{"compound": "half-Heusler BiPdY", "method": "HSE", "calculated max. energy gap near EF [eV]": 0.334, "calculated energy gap between occupied and unoccupied states [eV]": 0.334, "measured": "band gap 0.1 eV (4.6 K, scanning tunnelling spectroscopy)"}
{"compound": "monoclinic PdRh2MgB", "space_group": "P2/m", "method": "HSE12s", "density of states within about 0.4 eV of the Fermi energy [states/eV per atom]": 0.620}
{"compound": "tetragonal CuY5Te4", "space_group": "I4/m", "method": "r2SCAN+SOC", "density of states within about 0.2 eV of the Fermi energy [states/eV per atom]": 0.373}
{"compound": "hexagonal CdO", "space_group": "P6_3mc", "system": "neutral interstitial H (H_{i}), in the oxygen-rich limit, using a cell of 32 atoms", "method": "r²SCAN", "energy of formation [eV]": -0.16}
{"compound": "AlAg3", "system": "slab model of the (11-20) surface, thickness ≈ 9 Å, Au substituted for the outermost Ag", "method": "DFT-LDA", "density of states within about 0.2 eV of the Fermi energy [states/eV per atom]": 0.303}
{"compound": "orthorhombic CoIrNiW", "space_group": "Ama2", "method": "PBEsol+DMFT", "maximum PM-phase persistent d-shell moment [Bohr magnetons]": 0.339, "highest instantaneous on-site magnetic moment of the d electrons [Bohr magnetons]": 1.475, "quasiparticle mass enhancement factor m*/mb": 1.398}
{"compound": "In3GaAs4", "space_group": "P3m1", "system": "Sn substituting for Ga, 1 in 4", "method": "HSE", "remark": "doubtful", "total spin magnetic moment of the cell [Bohr magnetons]": 0.000, "maximum atom-resolved spin moment [Bohr magnetons]": 0.000}
{"compound": "trigonal SnHf2S5Te", "space_group": "P3m1", "system": "neutral vacancy on the S sublattice (V_{S}) (site 3 of 5), 36-atom host supercell", "method": "HISS", "density of states within about 0.4 eV of the Fermi energy [states/eV per atom]": 0.120}
{"compound": "monoclinic Sn2Ge3SeTe4", "space_group": "Cm", "system": "neutral vacancy on the Ge sublattice (V_{Ge}) (site 3 of 3), 30-atom simulation cell, with respect to the elemental phases", "method": "rVV10", "energy of formation [eV]": 0.79}
{"compound": "cubic Laves phase Cr2Nb", "system": "Hf incorporated on the Nb sublattice (Hf_{Nb}), site fraction 1/8", "method": "r²SCAN", "density of states within about 0.4 eV of the Fermi energy [states/eV per atom]": 0.938}
{"compound": "MnCs2Br6", "system": "slab model of the (111) surface, ~12 Å thick, indexed on the ordered crystal's axes, outermost Cs replaced by Tl", "method": "N12-SX", "net spin moment [μB per atom]": 0.33}
{"compound": "orthorhombic LaCN2F", "space_group": "Cmcm", "system": "As incorporated on the N sublattice (As_{N}), site fraction 1/20", "method": "vdW-DF-C09", "remark": "doubtful: it includes the strain energy of another functional's geometry", "energy of substitution [eV]": 4.69}